First-principles data

Q: What does hybrid DFT (HSE06) give for InAl4N5 (Pna21)?
A: The phonon mean free path at 50% cumulative lattice thermal conductivity at room temperature (BTE, HSE06) is 576.1 nm, the Tr(κL)/3 of the isotope-pure crystal at room temperature from the phonon Boltzmann equation with HSE06 is 64.86 W/(m·K) and the four-phonon scattering fraction for heat-carrying phonons at room temperature (BTE, HSE06) is 2.0 %.

Q: What does DFT (r2SCAN) give for orthorhombic O3RuSr (Cmcm)?
A: The cell volume per atom is 12.2 Å3/atom.
Measurements on O3RuSr (Pnma) find a volume of 12.08 Å³/atom (diffraction).

Q: What does MPB, on r2SCAN with the gap of HSE06 give for rhombohedral Bi4Mg2O15PbTi3 (R3c)?
A: The minimum waveguide pitch (two guides, λ = 450 nm) is 515 nm.

Q: What does DFT (r2SCAN) give for β-F2Pb?
A: The ρ_calc is 7.83 g/cc, the E_compound − E_competing phases is -199 meV/atom and the cohesive energy is 4.06 eV/atom.
In experiments on it, the density is 7.79 g/cm³ (fluorite, single crystal, 300 K, X-ray density). In experiments on F2Pb (phase not stated), the cohesive energy is 3.51 eV per atom (heats of formation).

Q: What does DFT (r2SCAN) give for ScCo (Pm-3m)?
A: The bulk elastic modulus is 101 GPa.

Task: estimate the DFT (r2SCAN) result for MgZr3N4 (Pm-3m).
Answer: shear modulus G 176 GPa and elastic modulus 426 GPa

Task: estimate the a learned potential, Reuss's bound at 300 K, on a structure that the potential relaxed and DFT didn't result for cubic NiTi (Fd-3m).
Answer: Reuss bulk modulus at room temperature from a machine-learning interatomic potential 150.7 GPa
Measurements on NiTi (B2, Pm-3m) find a bulk modulus of 140 GPa.

Task: estimate the r2SCAN+rVV10 result for tetragonal AsBrCd2 (I-42d).
Answer: ρ_calc 5.15 g/cc, E_compound − E_competing phases 48 meV/atom and cohesive energy 2.24 eV/atom

Task: estimate the DFT (r2SCAN) result for triclinic O10SnTa2Te (P1).
Answer: formation energy from the elements -2.19 eV/atom

Q: What does hybrid DFT (HSE06) give for tetragonal Ge5Ni4Ti4Zn2 (I-4)?
A: The formation energy from the elements is -0.47 eV/atom.

Q: What does DFT (r2SCAN) give for orthorhombic B6TaV3 (Amm2)?
A: The formation energy from the elements is -0.80 eV/atom.

Q: What does r2SCAN+U give for rhombohedral F3Mo (R-3c)?
A: The formation energy from the elements is -2.79 eV/atom.